crystal & space group & system & functional & remark & result & expt. \\
\hline
intermetallic Mg3TiIr4 & P4/mmm & - & DFT-PBEsol & - & formation energy per atom -0.49 eV atom⁻¹ & - \\
Mg4CdZnO6 (magnesium cadmium zinc oxide) & P-3m1 & - & mBJ & - & average electron effective mass 0.65 mₑ & - \\
Sn2S2SeTe & P3m1 & uniaxial [1-100] strain of +0.5% & r2SCAN+D3(BJ) & - & atomic volume 26.0 Å³ per atom & - \\
LiSnH & P21/m & - & DFT-r2SCAN & - & crystal density 4.088 g/cm^3; mean distance to the closest neighbouring atom 1.891 angstrom; unit-cell edge length a 4.677 angstrom; length of lattice vector b 4.397 angstrom; unit cell dimension c 5.374 angstrom; β angle of the conventional unit cell 111.4 ° & - \\
Hf4ZrS6Se4 & P3m1 & - & r2SCAN+D3(BJ)-ATM & - & atomic volume 23.8 Å³ per atom & - \\
vacancy-ordered double perovskite Cs2ZrBr6 & Fm-3m & - & DFT-PBEsol & - & static dielectric constant ε_0 7.8 & - \\
Be4TeSe3 & Amm2 & - & DFT-PBEsol & - & atomic volume 19.0 Å³ per atom & - \\
PSF3 & Pmn21 & pressure: 1 GPa & PET-MAD-S 1.6+D3(BJ) (machine-learned potential) & without LO-TO splitting & maximum zone-center phonon frequency (no LO-TO splitting) 947 cm-1 & - \\
intermetallic PtNi5 & P-6m2 & +1.5% biaxial (0001) strain at constant perpendicular cell length & MS-B86bl & doubtful: the cell isn't fully relaxed & magnetic moment per atom 0.72 Bohr magnetons per atom & - \\
Ba2ScAsS2O4 & I4/mmm & - & DFT-PBEsol & - & atomic volume 16.2 Å³ per atom & - \\
Cd2Hg2SSe2Te & C2 & - & Stillinger-Weber (force field) & - & atomic volume 28.5 Å³ per atom & - \\
Mg4MnSe2Te3 & Imm2 & - & DFT-HSE06 & not the ground state & theoretical band-gap energy 2.45 eV & - \\
intermetallic VPd2Ag & Fmmm & - & DFT-r2SCAN & - & N(E) within ~0.4 eV of E_F 0.675 states/eV per atom; highest zone-center phonon frequency of the computed cell 220.3 cm-1; largest local spin magnetic moment μ_spin 2.203 Bohr magnetons & - \\
Ca2AgO6I & R3 & - & evGW0@r2SCAN & - & theoretical band-gap energy 3.82 eV & - \\
intermetallic LiNbOsSn & F-43m & - & M11 & - & theoretical minimum direct band gap 6.093 eV & - \\
intermetallic NbAgCu4 & F-43m & with the lattice vectors of NbRuCu4 & DFT-PBEsol & - & N(E) within ~0.2 eV of E_F 0.431 states/eV per atom & - \\
TiS2 & P42/mnm & at 6 GPa & DFT-HSE06 & - & atomic volume 18.4 Å³ per atom & TiS2 (C2/m) at ambient pressure: volume 39.12 Å³/atom (diffraction) \\
CuAlSTe & I212121 & - & DFT-PBEsol & - & speed of sound (shear waves, polycrystal) 2.476 km/s; Debye temperature (elastic) 294.1 K & - \\
InS3 (indium sulfide) & P1 & - & DFT (LDA) & - & atomic volume 23.4 Å³ per atom & - \\
chalcopyrite AgGaS2 & - & uniaxial ε_[001] = +1.5%, ε_⊥ = 0 & DFT-PBEsol & doubtful & static dielectric constant ε_0 10.5 & unstrained AgGaS2 (chalcopyrite, I-42d): static permittivity 8.37 \\
Hf2ZrS2Te4 & C2/m & - & rVV10 & - & atomic volume 29.0 Å³ per atom & - \\
Cd2SrWO6 & C2/m & - & r2SCAN+D3(BJ) & - & theoretical minimum direct band gap 2.462 eV & - \\
AgSbS & C2/m & - & DFT-r2SCAN & - & atomic volume 24.7 Å³ per atom & - \\
intermetallic Mo3RhAl4 & Cmmm & - & DFT-PBEsol & - & N(E) within ~0.2 eV of E_F 0.600 states/eV per atom; VRH shear modulus G 74.45 GPa; polycrystalline Young's modulus (Hill) 197.1 GPa; VRH Poisson's ratio 0.324; polycrystalline longitudinal sound velocity 6.335 km/s; speed of sound (shear waves, polycrystal) 3.233 km/s & - \\